DFT results

compound, symmetry, system, theory, remark, result, expt.
Nb2C, Pnma, -, r2SCAN meta-GGA, -, compression modulus 238 GPa, -
Mn₄LiO₈, Cm, -, r2SCAN+U, -, density ρ 4.18 g/cc, -
Ag₂MgCe, Fm3̄m, -, DFT (PBE), -, magnetization M 0.00 μB per atom, -
zircon-type gadolinium chromate(V), -, kelvin: 600, "PBEsol+DMFT on the frontier bands at 600 K, paramagnetic", -, "calculated electronic gap of the paramagnetic phase from dynamical mean-field theory applied to the frontier bands 2.5 eV; long-time local moment m_z (frontier-band DMFT, PM phase) 1 Bohr magnetons; single-axis instantaneous local moment (frontier-band DMFT) 1 Bohr magnetons", -
Sn₄Rh, I4/mmm, -, DFT (PBE), -, ΔE_f -0.19 eV/atom, -
ZnTi, P4/mmm, -, DFT-LDA, -, ΔE_f -0.23 eV/atom, -
NaAl2F7, I4/mmm, -, r2SCAN meta-GGA, -, magnetization M 0.00 μB per atom, -
Ac2NiMnO6, R-3, transition: Curie, PBE+U linear response, -, θ_CW (linear response) 474 K; linear-response magnon bandwidth W 284 meV; spin stiffness D from linear-response theory 237 meV Å², -
IrSbP, P2₁2₁2, -, r2SCAN meta-GGA, -, magnetization M 0.00 μB per atom, -
Ba₂Se₂O₇, P2₁/m, -, DD-r2SCANH with spin-orbit coupling, -, difference between the lowest direct and fundamental band gaps (E_dir − E_g) in DD-r2SCANH 0.04 eV, -
Al₂NiCo₂, I4/mmm, -, r2SCAN meta-GGA, -, mean atomic volume 11.7 Å^3/atom, -
MoSnSr₂O₆, P2₁/c, -, r2SCAN+U, the magnetic order is undecided, maximum magnetic moment on an individual atom 1.11 Bohr magnetons; magnetization 0.18 T; ferromagnetic stabilization energy relative to the lowest competing magnetic order 0.0 meV per magnetic atom, -
PdRb₂I₅, P4/mmm, -, r2SCAN+rVV10, -, density ρ 4.57 g/cc; formation energy with respect to competing phases 24 meV/atom; crystal binding energy relative to isolated atoms 2.62 eV/atom, -
BiCuYb, P6₃mc, -, DFT (PBE), -, mean atomic volume 23.8 Å^3/atom, -
PaBO₄, I4₁/amd, -, r2SCAN meta-GGA, -, density ρ 7.73 g/cc; crystal binding energy relative to isolated atoms 7.28 eV/atom, -
uranium tetraboride, P4/mbm, -, DFT (PBE), -, mean atomic volume 9.7 Å^3/atom, volume = 9.96 Å³/atom (diffraction)
Fe₂V₃TaB₄, Amm2, -, r2SCAN meta-GGA, -, magnetization M 0.00 μB per atom, -
manganous iodide, R3̄m, -, r2SCAN+rVV10, -, mean atomic volume 33.4 Å^3/atom, -
La₃BN₄, Cmc2₁, -, r2SCANh, -, mean atomic volume 15.4 Å^3/atom, -
PdCdK₂F₆, Fm3̄m, -, r2SCAN meta-GGA, -, maximum magnetic moment on an individual atom 1.39 Bohr magnetons; magnetization 0.00 T; ferromagnetic stabilization energy relative to the lowest competing magnetic order -24 meV per magnetic atom, -
NaCaSb, Pnma, -, r2SCAN meta-GGA, -, ΔE_f -0.93 eV/atom, -
ReNiBiO₆, Pna2₁, -, r2SCAN+U, -, density ρ 8.39 g/cc; formation energy with respect to competing phases 26 meV/atom, -
InNa₄Br₅, I4/m, -, HSEsol, -, calculated minimum direct energy gap 3.12 eV; density ρ 3.59 g/cc; formation energy with respect to competing phases 30 meV/atom, -
C40 vanadium disilicide, P6₄22, -, "PBEsol, Reuss's bound at 300 K", -, Reuss lower bound on the bulk modulus at T = 300 K from GGA-PBEsol 179.8 GPa, "bulk modulus = 167.2 GPa (single crystal, Hill average of measured single-crystal elastic constants)"